As measured, Ni3Bi2S2 (C2/m) has a volume of 18.28 Å³/atom (diffraction). r2SCAN meta-GGA gives monoclinic Ni3Bi2S2 [#12] a mean atomic volume of 18 Å³/atom.

Experiment gives YCuS2 (Pnma) a volume of 21.06 Å³/atom (diffraction). r2SCAN meta-GGA gives trigonal YCuS2 [#156] a mean atomic volume of 20 Å³/atom.

r2SCAN meta-GGA gives tetragonal Th2HfSi2 [#127] a mean atomic volume of 23 Å³/atom.

r2SCAN meta-GGA gives rhombohedral Li3Pd2 [#166] a mean atomic volume of 14 Å³/atom.